First-principles data

Pt3NiO8 (space group R-3m, rhombohedral) was studied in HSE, where its calculated minimum direct band gap equals 1.895 eV and its mh* (harmonic average over directions) equals 1.878 m0.
Within GW (G0W0 from r²SCAN), CaAg2S2 (space group P-3m1, trigonal) is found to have a calculated minimum direct band gap of 1.743 eV.
the Cd3Zn2S5 (100) surface (space group Imm2, orthorhombic) (5.9-Å-thick slab) was studied in HSE, where its calculated minimum direct band gap equals 2.945 eV.
the Ca5As4P4 (010) surface (space group C2/m, monoclinic) (6.0-Å-thick slab) was studied in HISS, where its calculated minimum direct band gap equals 2.037 eV.
Within TASK, the Na3NbSe4 (001) surface (space group I-43m, cubic) (7.4-Å-thick slab) is found to have a calculated minimum direct band gap of 2.717 eV.
Within HSE, the CaBiO2I (100) surface (space group I4mm, tetragonal) (6.0-Å-thick slab) is found to have a calculated minimum direct band gap of 1.400 eV.
A two-dimensional crystal of ZrWMoS6 (space group Cm, monoclinic) (1L) was studied in HSE06+D3, where its calculated minimum direct band gap equals 0.987 eV.
A two-dimensional crystal of GaAlSe3 (space group Cmc2_1, orthorhombic) (layer count 2) was studied in GW (G0W0 from r²SCAN), where its calculated minimum direct band gap equals 3.377 eV.
the BaN3Cl (010) surface (space group P2_1/m, monoclinic) (4.4-Å-thick slab) was studied in r²SCAN, where its calculated minimum direct band gap equals 4.692 eV.
ThTlTe2Br (space group P2_1/m, monoclinic) was studied in r²SCAN+SOC, where its calculated minimum direct band gap equals 1.824 eV.
Within HISS, the AgAsO3 (110) surface (space group C2/m, monoclinic) (16.3-Å-thick slab) is found to have a calculated minimum direct band gap of 2.986 eV.
Within HISS, the (010) surface of BaScAuSe3 (space group P21/m) (10.2 Å film) is found to have a calculated minimum direct band gap of 2.310 eV.
Within HSE, BaCaSi (space group Pnma, orthorhombic) is found to have a calculated minimum direct band gap of 0.703 eV.
the In3Al2P3As2 (100) surface (space group Imm2, orthorhombic) (8.2-Å-thick slab) was studied in HSE, where its calculated minimum direct band gap equals 1.975 eV.
Within MS1, the K2HgSnSe4 (100) surface (space group I-42m, tetragonal) (12.0-Å-thick slab) is found to have a calculated minimum direct band gap of 2.116 eV.
Within vdW-DF-cx, a two-dimensional crystal of InSbSe3 (space group P3m1, trigonal) (layer count 3) is found to have a calculated minimum direct band gap of 0.576 eV. In experiments on bulk InSbSe3 (Pnma), the band gap is 0.92 eV (optical measurement).
The (010) surface of Pb2SnS3 (space group Pmmn) (12.4 Å film) was studied in HSE, where its calculated minimum direct band gap equals 1.952 eV.
The (11-20) surface of Cd2In2O5 (space group R3m) (5.3 Å film) was studied in HSE, where its calculated minimum direct band gap equals 1.836 eV.
Within r²SCAN, KAg2SbSe4 (space group I-42m) is found to have a calculated minimum direct band gap of 0.873 eV.
Mg2Al2Se5 (space group P-3m1, trigonal) was studied in HSE12s, where its calculated minimum direct band gap equals 2.265 eV.
the CdSnCl6 (11-20) surface (space group R-3, rhombohedral) (9.4-Å-thick slab) was studied in HSE, where its calculated minimum direct band gap equals 2.534 eV.
Within DFT-LDA, beryllium diphosphide (space group P2_1/c, monoclinic) is found to have a calculated minimum direct band gap of 0.984 eV.
Within GGA-PBEsol, the (11-20) surface of KBiSTe (space group R3m) (6.4 Å film) is found to have a calculated minimum direct band gap of 0.969 eV.
The (100) surface of GeO2 (space group Pna21) (5.2 Å film) was studied in HSE, where its calculated minimum direct band gap equals 5.530 eV. Measurements on bulk GeO2 (rutile, P42/mnm) find a band gap of 4.68 eV (10 K, optical absorption).
Within MS1, MgPb2S3 (space group P-3m1, trigonal) is found to have a calculated minimum direct band gap of 1.207 eV.
the InAlAsSb (110) surface (space group Pmn2_1, orthorhombic) (11.2-Å-thick slab) was studied in HSE, where its calculated minimum direct band gap equals 1.628 eV.
Within GGA-PBEsol, the Zr2N2O (101) surface (space group I4/mmm, tetragonal) (11.3-Å-thick slab) is found to have a calculated minimum direct band gap of 2.302 eV.
Within HSE, the SrYAuSe3 (010) surface (space group P2_1/m, monoclinic) (6.1-Å-thick slab) is found to have a calculated minimum direct band gap of 1.830 eV.
Within HSE, the Li2Ba2PSb (11-20) surface (space group P-6m2, hexagonal) (4.7-Å-thick slab) is found to have a calculated minimum direct band gap of 1.204 eV.
The (101) face of sellaite (magnesium fluoride) (12.8-Å-thick slab) was studied in HSE, where its calculated minimum direct band gap equals 8.264 eV. When bulk MgF2 (P42/mnm) is measured, the optical gap is 11.8 eV (single crystal).
Within HSE12, In4AlN5 (space group I-4m2) is found to have a calculated minimum direct band gap of 1.400 eV and a mh* (harmonic average over directions) of 0.310 m0.
the GaAlAsSb (010) surface (space group Pmc2_1, orthorhombic) (7.2-Å-thick slab) was studied in HSE, where its calculated minimum direct band gap equals 1.069 eV.